First-principles data

Compound; Symmetry; Case; Theory; Theoretical lowest direct band-gap energy E_dir [eV]; measured
lanthanum scandate; #187; -; r²SCAN; 2.408; LaScO3 (Pnma): band gap = 6.0 eV (onset of optical conductivity)
T2-MgAl2C2; P-3m1; -1% uniaxial strain along [11-20]; DFT-LDA; 2.943; -
rock-salt potassium bromide; -; at 3 GPa; HSE06@PBE; 6.010; KBr (Fm-3m) at ambient pressure: band gap = 7.6 eV
fergusonite LaNbO4; C2/c; at 12 GPa; GGA-PBE; 3.900; LaNbO4 (monoclinic fergusonite, C2/c) at ambient pressure: band gap = 4.35 eV (powder, UV-vis diffuse reflectance)
lithium iodide; #194; -; GW (G0W0@PBE); 6.036; LiI (Fm-3m): band gap = 6.4 eV
Ga2AlN3; #164; -; HSE; 4.063; Ga2AlN3 (alloy, P63mc): band gap = 4.09 eV (film, photoluminescence peak)
B3 zinc oxide; -; +3% biaxial strain in the (111) plane, other dimensions held; PBE+D4+U; 1.589; unstrained ZnO (zinc blende, F-43m): band gap = 3.27 eV
Zn2SSe; #115; +3% biaxial strain in the (001) plane; PBE0@PBE; 3.303; -
MgHgS2; P-4m2; -2% biaxial strain in the (001) plane; r²SCAN; 1.515; -
wurtzite AlN; P63mc; at 20 GPa; PBE0; 7.065; AlN (adamantine, P63mc) at ambient pressure: band gap = 6.2 eV (300 K)
fluorite cadmium fluoride; -; -3% uniaxial strain along [001], other dimensions held; HSE06@PBE; 5.672; unstrained CdF2 (Fm-3m): smallest direct gap = 8.4 eV
hexagonal sodium antimonide; -; -; PBE+D3(BJ); 0.582; band gap = 1.1 eV (α)